Simulation summary

PET-OMat-S (machine-learned potential) gives IrPtCu6 (space group P-6m2, hexagonal) a volume of 12.7 Å³/atom.

DFT (PBE) gives MgCuO3 (space group R-3, rhombohedral) a Hill shear modulus of 62.87 GPa, a Hill Young's modulus EH of 164.8 GPa, a second-order elastic constant C11 of 247.4 GPa, a second-order elastic constant C12 of 118.3 GPa, a second-order elastic constant C13 of 94.39 GPa and a second-order elastic constant C33 of 206.2 GPa.

HSE06@PBE gives InGaAlSb3 (space group Imm2, orthorhombic) ([001] axis strained uniaxially by -0.5%) a calculated energy gap of 0.87 eV.

r2SCAN meta-GGA gives CoZn5O6 (space group Cm, monoclinic) (remark: not the ground state) a volume of 11.8 Å³/atom.

MACE-MPA-0 (machine-learned potential) predicts that Nb3ZrO8 (space group I-42m, tetragonal) (+0.75% (110) biaxial strain) (remark: doubtful: the cells may differ in a second way, such as a distortion that only some of them made, so their differences needn't come from the stated change) has an E(ε) − E(0) of -3.644 meV per atom and an average in-plane stress (tensile positive) of -2.636 GPa.

DFT (PBEsol) predicts that Pb3S2Se (space group Cmmm) has an effective mass of electrons of 0.16 m0.

DFT (PBEsol) predicts that Zn5HgSe5Te (space group P3m1) has a volume of 24.4 Å³/atom.

DFT (PBEsol) predicts that RuNbO4 (space group Cmmm, orthorhombic) (+0.8% (100) biaxial strain) has a volume of 11.1 Å³/atom.

PET-OMat-S+D3(BJ) (machine-learned potential) gives Cd2HgSe3 (space group P3m1) a second-order elastic constant C44 of 11.60 GPa, a ν_VRH of 0.372, a longitudinal sound velocity vl (polycrystalline) of 3.249 km s⁻¹, a transverse wave speed cT in a polycrystalline solid of 1.465 km s⁻¹ and a ΘD (elastic) of 160.2 K.

LAK gives In2Al3P2As3 (space group R3m, rhombohedral) (remark: doubtful: it includes the strain energy of another functional's geometry) a formation energy from the elements of -0.53 eV atom⁻¹.

revTPSS gives Ta2B (space group I4/mcm) (on the lattice of Mo2B) an electronic DOS in a window of about ±0.2 eV centered on the Fermi energy of 0.433 states/eV per atom.

rSCAN gives Nb2WVS8 (space group P3m1, trigonal) a calculated energy gap of 0.00 eV.

DFT (PBEsol) gives Au3Ag3Sn2 (space group Pmm2, orthorhombic) (under an applied pressure of 2.5 GPa) a volume of 18.4 Å³/atom.

DFT-LDA predicts that Nb2S5 (space group Pmmn, orthorhombic) has a formation energy from the elements of -0.73 eV atom⁻¹.

DFT-LDA gives Ru2Cl3Br3 (space group Pm) a volume of 22.3 Å³/atom.

PBE+D3(BJ) gives CuBrI (space group P-4m2) an electronic DOS in a window of about ±0.2 eV centered on the Fermi energy of 1.091 states/eV per atom, a Hill shear modulus of 7.16 GPa, a Hill Young's modulus EH of 19.31 GPa, a second-order elastic constant C11 of 37.63 GPa, a second-order elastic constant C12 of 14.25 GPa and a second-order elastic constant C13 of 16.37 GPa.

DFT (PBE) gives Zr3Si3N8 (space group Pm, monoclinic) (in the unit cell of Ge3Si3N8) an avg. NN distance rNN of 1.780 Å and an avg. NN distance at the Zr site (4 neighbors) of 2.009 Å.

DFT (PBEsol) gives Ti3Co3Ge2Si (space group P-6, hexagonal) an electronic DOS in a window of about ±0.2 eV centered on the Fermi energy of 0.776 states/eV per atom.

DFT (PBE) predicts that ZrFeAuIn (space group P4mm, tetragonal) has a volume of 18.3 Å³/atom.

DFT (PBEsol) gives Sr10Ge3Si3 (space group F222, orthorhombic) an a-axis lattice constant of 11.31 Å, a unit cell dimension b of 11.33 Å, a lattice constant c of 15.68 Å, a crystallographic density Dx of 3.897 g/cc, an avg. NN distance rNN of 3.080 Å and a distance from strontium to the closest atom in its first coordination shell of 3.224 Å.

DFT (PBEsol) predicts that MoAg (space group Cmmm, orthorhombic) (+1.2% (010) biaxial strain) has a volume of 15.8 Å³/atom.

PBE+D3(BJ) gives a 2D slab of GeSnS2Se2 (biaxial in-plane strain ε = -1.2%) an electron affinity χ of 5.46 eV.

DFT-LDA gives LaMnAu2 (space group P4/mmm) (remark: doubtful: it includes the strain energy of another functional's geometry) a formation energy from the elements of -0.22 eV atom⁻¹.

r2SCAN meta-GGA predicts that Mo3Ga (space group Cmmm, orthorhombic) has a volume of 15.5 Å³/atom. Experimentally, Mo3Ga (Pm-3n) has a volume of 15.06 Å³/atom (40 K, diffraction).

r2SCAN+D3(BJ) gives TeBr2 (space group P4_2/mnm, tetragonal) an effective mass of electrons of 0.47 m0.

DFT (PBEsol) gives Pd4SiGe (space group P-6m2) (at 9 GPa) a ΔV/V0 of -4.233 %.

r2SCAN meta-GGA gives K2AgCrF6 (space group Fm-3m, cubic) a net spin moment of 0.30 μB per atom.

DFT (PBE) predicts that PbBi (space group R-3m, rhombohedral) has a crystallographic density Dx of 10.74 g/cc, an avg. NN distance rNN of 3.567 Å, an a-axis lattice constant of 3.567 Å, a lattice constant c of 17.51 Å and a shortest interatomic distance involving Pb of 3.567 Å.

HSE06@PBE predicts that Ba2Ta2O7 (space group Imma, orthorhombic) ((010) plane strained biaxially by +2.25%, remaining dimensions unchanged) has a calculated smallest direct gap of 5.079 eV.

CHGNet 0.3.0 (machine-learned potential) gives Al a Hill shear modulus of 9.35 GPa, a Hill Young's modulus EH of 26.43 GPa, a second-order elastic constant C11 of 60.32 GPa, a second-order elastic constant C12 of 46.44 GPa, a second-order elastic constant C44 of 11.41 GPa and a ν_VRH of 0.414. In experiments on Al (Fm-3m), the shear modulus is 26.2 GPa (fcc, 99.996 mass% purity), the Young's modulus is 70.3 GPa (isotropic), the C11 is 108 GPa (fcc), the C12 is 63 GPa (single crystal, 300 K), the C44 is 28.5 GPa (single crystal, 293 K, ultrasonic) and the Poisson's ratio is 0.35 (fcc).

DFT (PBE) predicts that spinel ZnCr2S4 (space group Fd-3m, cubic) (-1.6% (001) biaxial strain) has a largest local magnetic moment (spin contribution) of 2.713 Bohr magnetons, an E(ε) − E(0) of 4.311 meV per atom and an average in-plane stress (tensile positive) of -2.233 GPa.

PET-OMat-S (machine-learned potential) predicts that WMo (space group Cmmm, orthorhombic) ([001] axis strained uniaxially by +1.6%) has a lowest Γ-point phonon frequency excluding acoustic modes (imaginary reported as negative) of 131.6 cm^-1.